Simulation summary

[r²SCAN] GeMnN5Si2 in Cm: computed band gap = 0.24 eV
[r²SCAN+rVV10] O5TiW in P212121: magnetic moment = 0.00 μB per atom
[r²SCANh] GaAlS3 in Cc: computed band gap = 3.43 eV
[r²SCAN] Cr2N2Sc in R-3m, NM calculation: volume = 10.1 Å³ per atom
[r²SCAN] AlCa3Ir2MgNaO12 in I41/a: magnetic moment = 0.00 μB per atom
[HSE] CK3NaO3SSe in P3m1: computed band gap = 2.83 eV
[r²SCAN] H2InNb10Sn7V14 in Cmmm, (310) face: surface energy = 1.86 J/m²
[HSE] In6IrO12 in R-3: computed least direct gap = 1.91 eV
[r²SCANh] Sr2SiS4 in P21: computed band gap = 3.96 eV; vs experiment: Sr2SiS4 (monoclinic P21/m): band gap 4.35 eV (powder, diffuse reflectance)
[r²SCAN] body-centered cubic tantalum, (110) face: work function = 4.85 eV; vs experiment: work function 4.82 eV (bcc, single crystal, (110) face)
[r²SCAN] CaF2P2Pt3 in P1: formation energy = -1.55 eV per atom
[a study of an altermagnet's splitting in HSE06 (with r²SCAN+U's k-mesh correction)] LiMnO2 (lithium manganese(III) oxide) in I41/a (remark: from a coarse k-mesh): mean altermagnetic splitting in HSE06 = 0.066 eV
[HSE] Al4P6S18 in C2: computed band gap = 3.21 eV
[r²SCAN+rVV10] Si2CO6 in Ima2: volume = 12.3 Å³ per atom
[r²SCANh] ordered GeSe0.75S0.25 in Pmn21: magnetic moment = 0.00 μB per atom
[r²SCAN+U] LiMgNiMoO4 in I-4m2: shear modulus = 104 GPa, Young's modulus = 260 GPa
[r²SCAN] Ag2CdGeO4 in C2/c: magnetic moment = 0.00 μB per atom
[r²SCAN+rVV10] FeIn2SSe3 in P21/c: largest atomic moment = 2.88 μB, magnetisation = 0.00 T, lead of parallel spins over the best other order = -363 meV per magnetic atom
[r²SCAN] MoNi4P in Pmma: volume = 11.4 Å³ per atom
[GGA-PBEsol] CGeMn2 in P63/mmc, (10-11) face: surface energy = 1.88 J/m²
[r²SCAN] Al2Mn5Si3 in Cmmm: formation energy = -0.29 eV per atom
[r²SCAN+rVV10] HBO2 (metaboric acid) in Iba2: computed least direct gap = 8.13 eV
[r²SCAN+rVV10] PdCrSe3 in P-1: density = 6.59 g/cm³, energy above competing phases = 32 meV/atom, cohesive energy = 3.82 eV/atom, states at Fermi level = 0.37 per eV per atom
[r²SCAN+rVV10] Sr5Bi6NiO12Br6 in Amm2: shear modulus = 26 GPa, Young's modulus = 64 GPa
[HSE] O6Os2Pb in P-31m: formation energy = -1.00 eV per atom
[r²SCAN+rVV10] BiGaO5Zr in I4/mmm: density = 6.28 g/cm³, energy above competing phases = 179 meV/atom, cohesive energy = 5.57 eV/atom
[r²SCAN] Fe6GaNiRh4 in P4/mmm: formation energy = -0.28 eV per atom
[r²SCAN+rVV10] Zr3Se5 in P-1, no spin: density = 5.76 g/cm³, cohesive energy = 5.53 eV/atom, states at Fermi level = 0.291 per eV per atom
[r²SCAN] CoRu3 in P-6m2: volume = 12.9 Å³ per atom
[r²SCAN] Co2N3NbSr in Cmcm (remark: the magnetic order is undecided): magnetic moment = 0.61 μB per atom
[r²SCAN+rVV10] In2Se5Si in P-1: volume = 25.2 Å³ per atom
[r²SCAN] PrH3 in Pnma: bulk modulus = 73 GPa